Simulation summary

cubic SrSnO3 (Pm-3m), +1% uniaxial strain along [111] by rigid-ion Morse (force field) => strain energy per atom 0.931 meV/atom, σ_uniaxial (tensile > 0) 2.214 GPa
ordered Sc0.8In0.2N (R-3m) by MACE-MPA-0 (machine-learned potential) => bulk modulus K 183 GPa
K5AgS3 (P-62m) by PET-OMat-S (machine-learned potential) => volume 33.9 Å³/atom
InGa3SeS3 (P3m1) by PBEsol+D3(BJ) => volume 22.0 Å³/atom
Cr3P (I-42m) by DFT (PBE) => unit-cell parameter a 9.045 angstrom, cell length c 4.485 angstrom, mass per unit volume 6.770 g/cm³, mean NN distance 2.296 angstrom, min. Cr–1NN distance 2.257 angstrom, maximum distance from Cr to its first-shell neighbors 2.951 angstrom [experimental value: Cr3P (I-4): density = 6.51 g/cm³ (X-ray)]
tetragonal CsO2 (I4/mmm), +1% (001) biaxial strain by DFT-LDA (remark: without LO-TO splitting) => maximum zone-center phonon frequency (no LO-TO splitting) 1205 1/cm [experimental value: unstrained CsO2 (I4/mmm): highest zone-centre phonon = 1134 cm⁻¹ (powder, 295 K, Raman)]
Co3Sn2 (R-3m), +4.5% biaxial strain in (0001), no Poisson relaxation by DFT (PBEsol) => magnetic moment per atom 0.35 μ_B/atom
Ta2O5 (Cmmm), under uniaxial strain of +4.5% in the [001] direction by DFT-LDA => volume 13.9 Å³/atom [experimental value: unstrained Ta2O5 (Pmmm): volume = 12.73 Å³/atom (diffraction)]